DFT results

At the r²SCAN level, Fe7Ni8Ge8 (iron nickel germanide) (F-43m) shows a formation energy of -0.06 eV/atom.

At the r²SCAN level, AgBiO3 (Im-3) shows a formation energy of -0.69 eV/atom.

At the r²SCAN level, Pd7Se6 (palladium selenide) (Pm-3m) shows a formation energy of -0.36 eV/atom.

At the r²SCAN level, Zn2Ge2AsP3 (C2) shows a formation energy of -0.27 eV/atom.

At the HSE level, Sr3(CN2)2Te (Pnnm) shows a formation energy of -1.00 eV/atom.

According to r²SCAN+rVV10, Ba6AgS5 (barium silver sulfide) (C2/m) has a formation energy of -2.00 eV/atom.

At the r²SCAN+U+rVV10 level, Pb2Mn3O8 (lead manganese oxide) (C2/m) shows a formation energy of -1.72 eV/atom.

According to r²SCAN, HfTi2AlN (hafnium titanium aluminum nitride) (Cmcm) has a formation energy of -1.08 eV/atom.

According to r²SCAN+rVV10, Zn3(OH)2Se2 (Fdd2) has a formation energy of -1.00 eV/atom.

At the r²SCAN+D4 level, As2Se3 (P-1) shows a formation energy of -0.12 eV/atom. When As2Se3 (P21/c) is measured, the formation enthalpy is -85.9 kJ/mol (at 298 K, by fluorine combustion calorimetry).

According to HSE, HgScO2 (mercury scandium oxide) (P2/m) has a formation energy of -2.32 eV/atom.

According to r²SCAN+rVV10, ScHf2Ge4VSe12 (C2) has a formation energy of -0.89 eV/atom.

According to r²SCAN, PmAlO3 (promethium aluminum oxide) (R-3c) has a formation energy of -3.62 eV/atom.

At the r²SCAN level, Sc3V7C8 (R-3m) shows a formation energy of -0.54 eV/atom.

According to r²SCAN, the Mn-Ir-Au-Al compound Mn2Ir2Au2Al (I4/mmm) has a formation energy of -0.54 eV/atom.

According to HSE, Ba2CaTeO6 (Fm-3m) has a formation energy of -2.43 eV/atom.

At the r²SCAN+rVV10 level, Sn2GeI6 (Fddd) shows a formation energy of -0.43 eV/atom.

At the r²SCAN+rVV10 level, Cs2PdTe2 (cesium palladium telluride) (Pmmn) shows a formation energy of -0.99 eV/atom.

At the r²SCAN level, SrLa3Ta2V2O12 (P1) shows a formation energy of -3.25 eV/atom.

According to HSE, AgBe2AlO4 (P-3m1) has a formation energy of -2.42 eV/atom.

At the r²SCAN+rVV10 level, CaSnSe2 (calcium tin selenide) (Imma) shows a formation energy of -1.38 eV/atom.

At the r²SCAN+rVV10 level, KScO2 (potassium scandium oxide) (R-3m) shows a formation energy of -3.09 eV/atom.

According to r²SCAN+U, Rh2W3O12 (rhodium tungsten oxide) (Pbcn) has a formation energy of -1.76 eV/atom.

According to r²SCAN, LiBaYS3 (lithium barium yttrium sulfide) (Cmcm) has a formation energy of -2.26 eV/atom.